Computed values

Ti6CN5 [P2/m]
functional: PBE
average DOS within approximately ±0.4 eV of the Fermi level: 0.382 states/eV per atom

carbon [R-3m], nanosheet, 4 layers
functional: HSEsol
remark: doubtful
electron work function: 4.39 eV
expt.: C (P63/mmc): work function = 4.8 eV (film, 7 layers, Kelvin probe force microscopy in ultra-high vacuum)

ordered Zr0.5Ti0.5Si0.5Ge0.5 [Pm]
functional: PET-OMAD-S (machine-learned potential)
ΔEf: -0.84 eV per atom

manganese monoxide [R-3m], Cl atom occupying an O lattice site (Cl_O), 1 in 14
functional: r2SCAN
substitutional energy: 4.36 eV

β-iron monoboride [Pnma], (001) face, 6.0 Å film
functional: LDA
average DOS within approximately ±0.2 eV of the Fermi level: 0.637 states/eV per atom
electron spin polarization in an energy window around EF: -34.46 %
highest spin magnetic moment among all atomic sites: 2.212 Bohr magnetons

Al2YSc3N6 [C2], Cd atom occupying an Al lattice site (Cd_Al) (6-fold site), 1 in 6
functional: PBE0
remark: doubtful
cell spin magnetic moment: 0.250 Bohr magnetons
highest spin magnetic moment among all atomic sites: 0.064 Bohr magnetons

AlGa2PAs2 [Cm]
functional: PBEsol+D3(BJ)
remark: doubtful: it includes the strain energy of another functional's geometry
ΔEf: -0.32 eV per atom

delta-hafnium mononitride, (001) face, 9.0 Å film
functional: WC
average DOS within approximately ±0.2 eV of the Fermi level: 0.420 states/eV per atom

TiGeCSi [P3m1], (11-20) face, 7.3 Å film
functional: PBE
remark: doubtful: it includes the strain energy of another functional's geometry
surface energy: 0.84 J/m^2

ordered In0.5Ga0.5As [P3m1], neutral As self-interstitial (As_i), 36-atom cell
functional: HSE06
calculated HOMO-LUMO gap: 0.161 eV
highest spin magnetic moment among all atomic sites: 0.137 Bohr magnetons

PbGe7 [P3m1], neutral Pb vacancy (V_Pb), 32-atom cell, Pb-rich
functional: PBE
remark: doubtful: it includes the strain energy of another functional's geometry
formation energy: -0.58 eV

AlFe [Pm-3m], (110) surface, 8.0 Å film
functional: LDA
remark: doubtful: it includes the strain energy of another functional's geometry
surface energy: 2.53 J/m^2